DFT results

L12 InPt3 (Pm-3m) / AM05 / volume 16 Å³/atom [measured: volume 15.86 Å³/atom (diffraction)]
Sc3InO6 (scandium indium oxide) (R3), -3.6% strain applied along the [0001] axis / LDA / calculated minimum vertical band gap 3.501 eV
Fe5Ni intermetallic (Cmmm), under 7.5 GPa pressure / PBE / magnetic moment 2.3 μ_B/atom
FePtPdNi (Pmmm), -3.6% biaxial strain in the (010) plane / WC / average DOS within approximately ±0.2 eV of the Fermi level 0.929 states/eV per atom / Fermi-surface average of vF 3.020 10⁵ m/s / DOS spin polarization near EF -53.43 % / largest local magnetic moment (spin contribution) 3.177 Bohr magnetons
SbSBr (antimony sulfobromide) (Pnma), in the SbSI lattice / HSE06@PBE / calculated bandgap 2.4 eV [measured: unstrained SbSBr (Pnma): band gap 2.2 eV]
ThRu2Sn2 (I4/mmm) / MS2 / average DOS within approximately ±0.2 eV of the Fermi level 0.462 states/eV per atom
CSiO4 (F-43m) / SevenNet-0+D3(BJ) (machine-learned potential) / Hill shear modulus 66.26 GPa / Young's modulus E in the Hill approximation 178.8 GPa / single-crystal elastic constant C11 248.8 GPa / single-crystal elastic constant C12 172.2 GPa / single-crystal elastic constant C44 95.61 GPa / VRH Poisson's ratio 0.349
KLaSn2O6 (potassium lanthanum tin oxide) (I-42m) / vdW-DF-cx (remark: doubtful: it includes the strain energy of another functional's geometry) / E_form -2.2 eV/atom